Computed values

kyawthuite (BiO₄Sb) was studied in r²SCAN, where its static dielectric constant κ equals 19.8. As measured, it has a static permittivity of 19.3 (powder, microwave dielectric measurement).

CeS in Fm-3m was studied in vdW-DF-cx, where its enthalpy of formation equals -2.11 eV per atom. In the lab, it shows a formation enthalpy of -459.4 kJ/mol (298 K).